Computed values

BaCdFeH6 [F-43m]; SevenNet-0 (machine-learned potential) (remark: without LO-TO splitting); highest phonon wavenumber at q = 0 (without LO–TO splitting): 1606 cm⁻¹
Ni2 Sb2 Sr1 Zr1 [R3m]; MACE-MPA-0 (machine-learned potential) (remark: without LO-TO splitting); highest phonon wavenumber at q = 0 (without LO–TO splitting): 223 cm⁻¹
RuIr [P-6m2], -2.4% biaxial strain in the (0001) plane; DFT-PBE (remark: without LO-TO splitting); highest phonon wavenumber at q = 0 (without LO–TO splitting): 212 cm⁻¹
Bi1 Li2 S6 Sb1 [R-3]; PET-OMat-S (machine-learned potential) (remark: without LO-TO splitting); highest phonon wavenumber at q = 0 (without LO–TO splitting): 299 cm⁻¹
Bi2 Cl2 O1 S1 [P-4m2]; PBE+D3(BJ) (remark: without LO-TO splitting); highest phonon wavenumber at q = 0 (without LO–TO splitting): 359 cm⁻¹
ordered Ge0.25Si0.75 [P2/m], (100) plane strained biaxially by -1.6%; Tersoff (force field) (remark: without LO-TO splitting); highest phonon wavenumber at q = 0 (without LO–TO splitting): 540 cm⁻¹; vs experiment: Ge0.25Si0.75 (diamond-type random alloy, Fd-3m): highest zone-centre phonon = 502 cm⁻¹ (film, 300 K, Raman scattering)
CuPt-ordered InGaP2 [R3m], -1% biaxial strain in the (0001) plane; GFN1-xTB (tight binding) (remark: without LO-TO splitting); highest phonon wavenumber at q = 0 (without LO–TO splitting): 349 cm⁻¹; vs experiment: unstrained InGaP2 (alloy, F-43m): highest zone-centre phonon = 372 cm⁻¹ (infrared transmission)
sphalerite (ZnS), at 1.5 GPa; DFT-PBEsol (remark: without LO-TO splitting); highest phonon wavenumber at q = 0 (without LO–TO splitting): 289 cm⁻¹; vs experiment: ZnS (F-43m) at ambient pressure: highest zone-centre phonon = 276.9 cm⁻¹ (inelastic neutron scattering at room temperature)
Cd3 S2 Se1 [P3m1], (0001) plane strained biaxially by -3%; PET-MAD-S 1.6+D3(BJ) (machine-learned potential) (remark: without LO-TO splitting); highest phonon wavenumber at q = 0 (without LO–TO splitting): 313 cm⁻¹
O6 Pb2 Ti1 Zr1 [P4/mmm]; SevenNet-0 (machine-learned potential) (remark: without LO-TO splitting); highest phonon wavenumber at q = 0 (without LO–TO splitting): 713 cm⁻¹
ordered AlSb0.25As0.75 [Amm2]; GFN1-xTB (tight binding) (remark: without LO-TO splitting); highest phonon wavenumber at q = 0 (without LO–TO splitting): 367 cm⁻¹
Li3 N1 [P6/mmm], (0001) plane strained biaxially by +1%; DFT-r2SCAN (remark: without LO-TO splitting); highest phonon wavenumber at q = 0 (without LO–TO splitting): 685 cm⁻¹
CdI2-type SnSe2, +1.5% strain applied along the [1-100] axis; revPBE+D3(BJ) (remark: without LO-TO splitting); highest phonon wavenumber at q = 0 (without LO–TO splitting): 238 cm⁻¹
ZrN [P63/mmc]; DFT-PBEsol (remark: without LO-TO splitting); highest phonon wavenumber at q = 0 (without LO–TO splitting): 643 cm⁻¹
lithium formate monohydrate (LiCH3O3), (001) plane strained biaxially by -1.5%; r²SCAN+rVV10 (remark: without LO-TO splitting); highest phonon wavenumber at q = 0 (without LO–TO splitting): 3501 cm⁻¹
wurtzite InSb [P6_3mc], (11-20) plane strained biaxially by +1%; DFT-PBE (remark: without LO-TO splitting); highest phonon wavenumber at q = 0 (without LO–TO splitting): 164 cm⁻¹; vs experiment: unstrained InSb (zincblende, F-43m): highest zone-centre phonon = 179.6 cm⁻¹ (300 K, polarized micro-Raman)